Computed values

Crystal & Symmetry & System & Functional & Remark & Result & experiment \\
\hline
monoclinic Ga$_2$Al$_2$N$_3$Sb & No. 6 & -2.25% biaxial strain in the (001) plane & PBEsol+D3 & - & calculated VBM–CBM gap 0.0 eV & - \\
MoSSe & - & nanosheet & HSE06@PBE & doubtful & electron affinity χ 4.1 eV & - \\
hexagonal NaLiHg & No. 187 & - & SevenNet-0 (machine-learned potential) & - & stiffness matrix element C44 4.57 GPa; Poisson's ratio (Voigt–Reuss–Hill average) 0.288; longitudinal acoustic velocity (polycrystalline average) 2.012 km/s; transverse wave speed c$_T$ in a polycrystalline solid 1.099 km/s; θ$_D$^el 125.5 K & - \\
HfSnO4 & Cmmm & +0.8% biaxial strain in the (001) plane & CHGNet 0.3.0+D3(BJ) (machine-learned potential) & - & mean atomic volume 13 Å^3/atom & - \\
InGaSe2 & - & sheet & DFT-PBE & doubtful & ionisation energy 6.0 eV & - \\
monoclinic HfSn$_3$S$_8$ & No. 12 & - & r²SCAN+D3(BJ) & - & lattice parameter along the a axis 13.41 Å; b-axis lattice constant 3.645 Å; unit-cell parameter c 12.69 Å; ρ$_{calc}$ 4.779 g/cm³; mean nearest-neighbour distance 2.554 Å; conventional unit-cell parameter β 117.6 deg & - \\
orthorhombic In$_3$P$_2$As & No. 25 & +2% biaxial strain in the (001) plane & DFT (r2SCAN) & - & lattice parameter along the a axis 4.309 Å; b-axis lattice constant 12.93 Å; unit-cell parameter c 5.832 Å; ρ$_{calc}$ 4.918 g/cm³; mean nearest-neighbour distance 2.589 Å; minimum first-shell coordination distance d$_{min}$ of As 2.637 Å & - \\
wurtzite ZnSe & P63mc & - & PET-OMAD-S (machine-learned potential) & - & mean atomic volume 22 Å^3/atom & volume 22.39 Å³/atom (diffraction) \\